DFT results

Crystal  Space group  System  Theory  Remark  Result  experimental value
MnPtS<sub>2</sub>Se<sub>2</sub>  P2/m, no. 10  periodic 4/4 multilayer  r²SCAN+rVV10  doubtful: the k-mesh, or the interpolation on it, may be too coarse  R(589 nm) 43.32 %; refractive index n (λ = 589 nm) 3.799; Im(ñ) at 589 nm 1.945  -
intermetallic IrIn<sub>4</sub>  Fmmm, no. 69  -  mBEEF  -  E<sub>form</sub> -0.12 eV/atom  -
Hg<sub>4</sub>SSe<sub>4</sub>TeZn<sub>2</sub>  Cm, no. 8  periodic 1/1 multilayer  r²SCAN  -  E<sub>form</sub> -0.40 eV/atom  -
intermetallic Ta<sub>4</sub>W<sub>2</sub>TiAl  P4/mmm, no. 123  periodic 2/2 multilayer  PBEsol  -  atomic volume 16.7 A^3/atom  -
titanium telluride (TiTe)  P-6m2, no. 187  -  r²SCAN  -  atomic volume 21.3 A^3/atom  TiTe (P63/mmc): volume = 20.34 Å³/atom (diffraction)
AgSbSe  Pnma, no. 62  -  PBEsol  -  E<sub>form</sub> -0.05 eV/atom  -
CsSbTe<sub>2</sub>  R3m, no. 160  -  PET-OMat-S (machine-learned potential)  -  atomic volume 40.7 A^3/atom  -
intermetallic AgAl  P2<sub>1</sub>/m, no. 11  -  HSE06  -  E<sub>form</sub> -0.04 eV/atom  -
intermetallic WRu<sub>2</sub>In  Fm-3m, no. 225  -  r²SCAN+rVV10  -  calculated VBM–CBM gap 0.00 eV  -
AsB<sub>2</sub>P  P-4m2, no. 115  periodic 2/2 multilayer  GFN1-xTB (tight binding)  -  atomic volume 12.5 A^3/atom  -
lead tin sulfide (Pb<sub>3</sub>SnS<sub>4</sub>)  Pmm2, no. 25  -  r²SCAN  -  lattice parameter along the a axis 4.195 Å; lattice parameter b 8.384 Å; c 6.026 Å; mass density 6.806 g/cm³; average nearest-neighbour interatomic distance 2.812 Å; mean interatomic distance between sulfur and its 6 nearest neighbouring atoms 2.983 Å  -
strontium nickel sulfide (SrNiS<sub>3</sub>)  P6<sub>3</sub>/mmc, no. 194  -  LDA  doubtful: the average over energy may be far from the value at the Fermi level itself, and can even change the other way  DOS within ~0.4 eV of E<sub>F</sub> 0.556 states/eV per atom  -
ordered GaTe<sub>0.5</sub>Se<sub>0.5</sub>  -  two-dimensional crystal, 180°-twisted bilayer, Se-on-Ga stacking  r²SCAN  doubtful  electron affinity (EA) 3.66 eV  -
Sr6Sn2O  P-3m1  -  MACE-MPA-0 (machine-learned potential)  -  Voigt–Reuss–Hill shear modulus 18.88 GPa; isotropic Young's modulus in the Voigt–Reuss–Hill (VRH) scheme 46.64 GPa; C11 66.09 GPa; C12 18.76 GPa; C13 10.41 GPa; C33 55.20 GPa  -
ordered Si<sub>0.5</sub>Sn<sub>0.25</sub>Ge<sub>0.25</sub>  P-4m2, no. 115  periodic 2/2 multilayer  r²SCAN  -  bulk modulus 73 GPa  -
intermetallic Zr<sub>3</sub>Ru<sub>2</sub>Ir  P4/mmm, no. 123  -  optB88-vdW  -  calculated VBM–CBM gap 0.00 eV  -